Q: What does GGA-PBEsol give for the (010) surface of Sr3PdP4 (Immm) (13.6 Å film)?
A: The workfunction is 3.4 eV.

Q: What does r2SCAN+rVV10 give for Co incorporated on the Au sublattice (Co_Au) in orthorhombic CaYAuSeTe2 (Cmcm) (1 in 6) (remark: doubtful: the run may have ended in a false, metastable or unconverged electronic or spin state)?
A: The substitutional energy is 0.3 eV.

Q: What does r2SCAN+SOC give for orthorhombic CuHgSI (Pna2_1) (remark: doubtful: it includes the strain energy of another functional's geometry)?
A: The E_f is -0.4 eV atom⁻¹.

Q: What does r²SCAN give for a neutral K monovacancy (V_K) (9-fold site) in orthorhombic K3Ag2F7 (Ccce) (24-atom cell)?
A: The average DOS within approximately ±0.4 eV of the Fermi level is 0.228 states/eV per atom.

Task: estimate the GGA-PBEsol result for neutral Mo on the Pt site (Mo_Pt) in orthorhombic TiMo5PtAl (Pmm2) (32-atom cell, from the pure elements).
Answer: E_f 1.1 eV

Q: What does optPBE-vdW give for a (110)-oriented surface of tetragonal MgTi2Mo (P4/mmm) (4.5 Å film)?
A: The average DOS within approximately ±0.2 eV of the Fermi level is 1.200 states/eV per atom.

Q: What does r2SCAN+rVV10 give for a sheet of PtPdTe3Se?
A: The lattice parameter a is 3.948 Å and the thickness between the outermost atoms is 8.051 Å.

Task: estimate the r²SCAN result for Ag incorporated on the Mg sublattice (Ag_Mg) in tetragonal MgFePd6 (P4/mmm) (1 in 4) (remark: doubtful).
Answer: net μ_spin per cell 18.84 μB

Experiment gives bulk Sc5Si3 (P63/mcm) a band gap of 0 eV (metallic, no gap).
Q: What does r2SCAN+rVV10 give for a (101)-oriented surface of tetragonal Sc5Si3 (I4/mcm) (11.9 Å film)?
A: The computed VBM–CBM gap is 0.0 eV.

Task: estimate the HISS result for a (11-20) film of Zr3O (about 11 Å thick, with Hf for the outermost Zr).
Answer: computed VBM–CBM gap 0.0 eV

Task: estimate the GGA-PBEsol result for tetragonal LaYN2 (P4/mmm).
Answer: E_mix (ref. LaN and YN, both Fm-3m) 85.41 meV per atom

Q: What does HSE give for cubic Mg3BePo4 (P-43m)?
A: The incompressibility is 36 GPa.

Task: estimate the HSE result for tetragonal In4AlP3Sb2 (I-4m2).
Answer: lattice parameter a 4.304 Å, c lattice constant 30.34 Å, mass density 4.862 g cm⁻³, ⟨d_NN⟩ 2.601 Å and minimum interatomic distance 2.580 Å

Task: estimate the HSE12 result for the (11-20) surface of TiNb2Ru3 (P-3m1) (4.4 Å film).
Answer: computed VBM–CBM gap 0.0 eV

Q: What does r²SCAN give for a (101)-oriented surface of tetragonal Ti2TaMn3 (P4/mmm) (11.3 Å film) (remark: doubtful)?
A: The average DOS within approximately ±0.2 eV of the Fermi level is 0.995 states/eV per atom.

In the lab, MoTe2 (P21/m) shows a = 6.313, b = 3.471, c = 13.805 Å (powder XRD, on the paper's own axes) and a density of 7.67 g/cm³ (β, monoclinic).
Task: estimate the r2SCAN+D3(BJ) result for MoTe2 (P21/m).
Answer: lattice parameter a 6.323 Å, b-axis length 3.494 Å, c lattice constant 13.98 Å, mass density 7.560 g cm⁻³, ⟨d_NN⟩ 2.733 Å and conventional unit-cell parameter β 92.96 deg

Q: What does r2SCAN+rVV10 give for Cu incorporated on the Pt sublattice (Cu_Pt) in fluorite-type PtSn2 (25% Cu) (remark: doubtful)?
A: The average DOS within approximately ±0.4 eV of the Fermi level is 0.366 states/eV per atom.

Task: estimate the GGA-PBEsol result for Ta incorporated on the Ti sublattice (Ta_Ti) in tetragonal TiV5Sn2 (P-4m2) (1 in 4).
Answer: substitutional energy 0.4 eV

Task: estimate the r²SCAN result for C incorporated on the O sublattice (C_O) in cubic Sc3SnO (Pm-3m) (1 in 8).
Answer: average DOS within approximately ±0.4 eV of the Fermi level 0.873 states/eV per atom

Task: estimate the HSEsol result for Ge substituting for Al in Co2FeAl (Fm-3m) (1 in 8) (remark: doubtful).
Answer: average DOS within approximately ±0.4 eV of the Fermi level 0.283 states/eV per atom and spin polarization P close to the Fermi level -5.71 %

Q: What does r²SCAN give for a (010)-oriented surface of orthorhombic MoCr (Cmmm) (12.8 Å film) (remark: doubtful: it includes the strain energy of another functional's geometry)?
A: The E_surf is 2.9 J m-2.

Q: What does PBEsol+DMFT give for Sb incorporated on the vanadium sublattice (Sb_V) (12-fold site) in tetragonal V5S4 (I4/m) (1 in 15)?
A: The largest screened d-shell local moment in the paramagnetic phase is 0.317 μB and the largest instantaneous d-shell magnetic moment is 1.892 μB.

In the lab, undoped HfS3 (ZrSe3 type, P21/m) shows an optical gap of 1.95 eV (diffuse reflectance spectroscopy).
Task: estimate the DD-r2SCANH result for Te incorporated on the S sublattice (Te_S) (site 3 of 3) in monoclinic hafnium trisulfide (HfS3) (P2_1/m) (1 in 24).
Answer: computed largest E_g near the Fermi energy 1.975 eV and computed energy of the lowest unoccupied state relative to the highest occupied state 1.975 eV

Task: estimate the HSE result for neutral Ta on the Ru site (Ta_Ru) in hexagonal Ta2RuAl3 (P6_3/mmc) (36-atom cell).
Answer: average DOS within approximately ±0.4 eV of the Fermi level 0.488 states/eV per atom